Simulation summary

When Ga5AlN6 in P31m, trigonal is calculated with DFT (PBEsol), the mean atomic volume is 11.2 Å3/atom. We ran DFT (PBEsol) on Ta4NbMoC6 in Cm, monoclinic and found that its mean atomic volume is 10.8 Å3/atom. When BeZnCdTe3 in Cc, monoclinic is calculated with PET-OMAD-S (machine-learned potential), the mean atomic volume is 27.7 Å3/atom. When La3YGe2I4 in Pm is calculated with PET-OMAD-S+D3(BJ) (machine-learned potential), the mean atomic volume is 32.6 Å3/atom. We ran DFT (PBEsol) on PtTe in P63/mmc and found that its mean atomic volume is 21.4 Å3/atom. Experiment gives it a volume of 19.93 Å³/atom (diffraction). When WMoSi4 in C2/m, monoclinic is calculated with DFT (PBEsol), the mean atomic volume is 13.4 Å3/atom. When Pb2TeS in R-3m is calculated with PET-MAD-S 1.6 (machine-learned potential), the mean atomic volume is 30.8 Å3/atom. When magnesium metasilicate in C2/m, monoclinic is calculated with DFT (PBE), the mean atomic volume is 10.4 Å3/atom. In the lab, MgSiO3 (Pbca) shows a volume of 10.39 Å³/atom (diffraction). We ran r²SCAN+D3(BJ) on LiCuS in P63/mmc and found that its mean atomic volume is 14.2 Å3/atom. When Ga5AlP5As in P1, triclinic is calculated with DFT (PBEsol), the mean atomic volume is 20.8 Å3/atom. When PtAgMg in Imma, orthorhombic is calculated with MACE-MPA-0 (machine-learned potential), the mean atomic volume is 18.5 Å3/atom. We ran DFT (PBEsol) on C54-titanium disilicide and found that its mean atomic volume is 13.8 Å3/atom. In the lab, it shows a volume of 14.14 Å³/atom (diffraction). We ran SevenNet-l3i5 (machine-learned potential) on Ge3Si in Cm, monoclinic and found that its mean atomic volume is 22.8 Å3/atom. We ran SevenNet-l3i5+D3(BJ) (machine-learned potential) on HfZrS2Se2 in Cm, monoclinic and found that its mean atomic volume is 23.2 Å3/atom. When Sn3GeO8 in C2/m is calculated with rigid-ion Morse (force field), the mean atomic volume is 11.3 Å3/atom. When MoRe in R-3m, rhombohedral is calculated with PET-OMat-S (machine-learned potential), the mean atomic volume is 15.5 Å3/atom. We ran DFT (PBEsol) on NiIr2Si6 in Immm, orthorhombic and found that its mean atomic volume is 14.5 Å3/atom. We ran DFT-LDA on antiferrodistortive europium titanate and found that its mean atomic volume is 11.2 Å3/atom. In the lab, EuTiO3 (Pm-3m) shows a volume of 11.91 Å³/atom (diffraction). We ran r2SCAN meta-GGA on Cd4TeSSe2 in Cm and found that its mean atomic volume is 29.5 Å3/atom. When IrPdSi2 in Pmn21 is calculated with SevenNet-0 (machine-learned potential) (remark: doubtful: it relaxed to a cell whose proportions differ from the given one's by over 8%), the mean atomic volume is 14.7 Å3/atom. When barium aluminum tantalate in Fm-3m, cubic is calculated with revPBE, the mean atomic volume is 13.2 Å3/atom. We ran PBE+D3(BJ) on SnPtS4 in C2/m and found that its mean atomic volume is 20.4 Å3/atom. When Sc4AlN5 in C2/m, monoclinic is calculated with PET-OMat-S (machine-learned potential), the mean atomic volume is 11.0 Å3/atom. We ran PET-MAD-S 1.6 (machine-learned potential) on Sr2Ca2SiGe in Pmn21, orthorhombic and found that its mean atomic volume is 30.3 Å3/atom.